{"compound": "rubidium hexafluorostannate (Rb2SnF6)", "space_group": "P-3m1", "system": "(10-10) surface, 16.1 Å film", "method": "HSE06@PBE", "ionization energy [eV]": 9.27}
{"compound": "titanium monosilicide (TiSi)", "space_group": "Cmmm", "system": "Ti-site Nb, 25% Nb", "method": "r2SCAN meta-GGA", "density of states N(E) averaged over approximately EF ± 0.4 eV [states/eV per atom]": 0.548}
{"compound": "monoclinic indium monoselenide", "space_group": "C2/m", "system": "freestanding sheet, 3 layers", "method": "r²SCAN+D3(BJ)", "electron affinity (EA) [eV]": 3.93, "measured": "InSe (layered, R3m): electron affinity 4.45 eV (few layers)"}
{"compound": "MgB2TiO6", "space_group": "R-3", "system": "Ti-site Zr, 1 in 4", "method": "DFT (PBE)", "unit-cell parameter a [Å]": 4.716, "length of lattice vector c [Å]": 14.93, "average nearest-neighbor distance at the 6-coordinate dopant site [Å]": 2.104, "change in cell volume per atom [%]": 2.180}
{"compound": "YSc2In3N6", "space_group": "C2/m", "system": "(100) surface, 20.9 Å film", "method": "r2SCAN meta-GGA", "avg. NN distance rNN [Å]": 2.279, "film thickness (nucleus to nucleus) [Å]": 18.77, "shortest interatomic distance [Å]": 2.202}
{"compound": "rock salt cesium chloride (110) surface", "space_group": "Fm-3m", "system": "9.7 Å film", "method": "MS2", "ionization energy [eV]": 5.71, "measured": "CsCl (Pm-3m): ionisation energy 7.71 eV (photoelectric threshold)"}
{"compound": "TaWS2Se2", "space_group": "P3m1", "system": "S-site P (next to 3 W), 1 in 8", "method": "DFT-LDA", "density of states N(E) averaged over approximately EF ± 0.4 eV [states/eV per atom]": 0.450}
{"compound": "tin carbide (SnC)", "space_group": "P6_3mc", "system": "(10-10) surface, 6.2 Å film, hydrogen-capped", "method": "DFT (PBE)", "electron affinity (EA) [eV]": 2.49}